Calculated properties

At the DFT (PBEsol) level, rhombohedral ordered Mg₀.₅Zn₀.₅O (R3m) ((0001) in-plane biaxial strain of -2.4%) (remark: without LO-TO splitting) shows a highest optical phonon frequency at Γ of 563 cm^-1.
According to PBE+D3(BJ), tetragonal Sr₂CuO₂Br₂ (I4/mmm) ((100) in-plane biaxial strain of +1.2%) has a DOS near E_F (about ±0.2 eV) of 0.133 states/eV per atom, an E(ε) − E(0) of 1.124 meV atom⁻¹ and an average in-plane stress (σ_xx + σ_yy)/2 (tensile > 0) of 0.923 GPa.
According to DFT-LDA, hexagonal TiTaN₂ (P6̄m2) has a lattice parameter along the a axis of 2.920 angstrom, a lattice parameter c of 5.278 angstrom, a ρ of 10.94 g/cc, a mean nearest-neighbor separation of 2.134 angstrom, a shortest Ta nearest-neighbour distance of 2.154 angstrom and a longest Ta bond length in the first coordination shell of 2.154 angstrom.
At the DFT (PBE) level, cubic caesium tin bromide (Pm3̄m) (+1% strain applied along the [110] axis) shows a conduction-band effective mass of 0.14 m_e.
According to DFT (PBEsol), BaI2 (Pnma) has a calculated lowest direct bandgap of 3.145 eV.
At the vdW-DF-cx level, α-plumbous oxide (P4/nmm) shows a conduction-band effective mass of 0.33 m_e.
According to AM05, rhombohedral CrWCN (R3m) has a magnetic moment per atom of 0.25 Bohr magnetons per atom.
At the DFT (PBE) level, CdZn3Se3Te (Pmm2) (+5.4% shear strain between [010] and [100]) shows a conduction-band effective mass of 0.07 m_e.
At the DFT (PBEsol) level, KAs4O6I (P6/mmm) shows an elastic tensor component C33 of 27.44 GPa, an elastic tensor component C44 of 2.22 GPa and a Hill-averaged Poisson ratio of 0.314.
At the HSE06@PBE level, rhombohedral In₂GaAlO₆ (R3) ((0001) in-plane biaxial strain of -4.5%) shows a calculated electronic band gap of 4.11 eV.
At the Stillinger-Weber (force field) level, trigonal Hg₂Zn₆S₇Se (P3m1) ((112̄0) in-plane biaxial strain of -2%) shows a cell volume per atom of 21.0 A^3/atom.
At the DFT (r2SCAN) level, B2 RuAl (Pm-3m) shows a DOS near E_F (about ±0.2 eV) of 0.749 states/eV per atom, a ⟨v_F⟩ of 5.860 10⁵ m/s, a shear modulus (VRH average) of 118.7 GPa, an aggregate Young's modulus Y (VRH) of 302.6 GPa, an elastic tensor component C11 of 351.4 GPa and an elastic tensor component C12 of 160.3 GPa. As measured, it has a shear modulus of 106 GPa (polycrystal, experimental column of Table 8) and a Young's modulus of 267 GPa.